Within DFT (PBEsol), Sn3TiC4 (P3m1) (remark: without LO-TO splitting) is found to have an ω_max(Γ) of 716 cm⁻¹.

Zr3PbO8 (C222) was studied in r2SCAN meta-GGA, where its me* equals 1.89 m₀.

Within DFT-LDA, Zn3CdBe3Se7 (R3m) (lattice fixed to that of Be3CdZn3S7) is found to have a calculated Eg of 1.41 eV.

Within HSE06+D3(BJ), Sn2ZrS4Se2 (Cm) (+1.5% (010) biaxial strain) is found to have a lowest q = 0 optical phonon frequency ν_opt (minus sign if imaginary) of 40.70 cm⁻¹.

Within vdW-DF-C09, HgLiRbF6 (P312) is found to have an E_form of -1.97 eV per atom.

NbHfLaO6 (P-31c) was studied in r2SCAN meta-GGA (remark: without LO-TO splitting), where its ω_max(Γ) equals 719 cm⁻¹.

Mg2Hf5Zr3Zn2 (Imm2) was studied in DFT (PBEsol), where its atomic volume equals 20.7 Å³/atom.

rhombohedral Ca3SiO5 (-2.4% (10-10) biaxial strain) was studied in PET-OMAD-S+D3(BJ) (machine-learned potential), where its atomic volume equals 12.8 Å³/atom. Measurements on unstrained Ca3SiO5 (R3m) find a volume of 13.10 Å³/atom (diffraction).

ZnSe (P3m1) (lattice fixed to that of ZnS) was studied in HSE06 hybrid DFT, where its average nearest-neighbor distance equals 2.349 Å and its mean bond length between the Se site and its 4 nearest neighbours equals 2.349 Å.

Within r2SCAN meta-GGA, YZnMg (P-62m) is found to have a near-Fermi-level density of states (DOS, window half-width ≈ 0.2 eV) of 0.923 states/eV per atom.

Within HSE06 hybrid DFT, NiZrO3 (R-3) (+1.5% biaxial strain in the (10-10) plane) is found to have a lattice constant c of 14.16 Å, a calculated density of 5.679 g/cc, an average nearest-neighbor distance of 2.038 Å, a shortest bond length from O to its first coordination sphere of 2.017 Å, a d_max from O to its first coordination shell of 2.214 Å and a strain perpendicular to the (10-10) plane of -1.313 %.

AgCoV4 (P4/mmm) (lattice fixed to that of Ti4CoAg) was studied in PBEsol+SOC, where its calculated Eg equals 0.00 eV.

SrRh3Sn2 (P6mm) was studied in r2SCAN meta-GGA, where its Drude plasma energy ħω_p averaged over directions equals 4.320 eV, its Drude ħω_p (ab-plane component) equals 2.591 eV, its Drude plasma energy ħω_p along the c axis equals 6.524 eV, its product of resistivity and electron mean free path, averaged over directions equals 18.25 10⁻¹⁶ Ω m², its (ρλ)_ab equals 36.28 10⁻¹⁶ Ω m² and its ρ × λ parallel to the c axis equals 9.153 10⁻¹⁶ Ω m².

Within HSE06 hybrid DFT, Heusler FeCo2Si (+1.5% (001) biaxial strain) is found to have a calculated Eg of 0.00 eV.

Within HISS, WTaSe3Te (P3m1) is found to have a calculated Eg of 0.00 eV.

SnGa2Sr3Si (Imm2) was studied in r2SCAN meta-GGA (remark: without LO-TO splitting), where its ω_max(Γ) equals 267 cm⁻¹.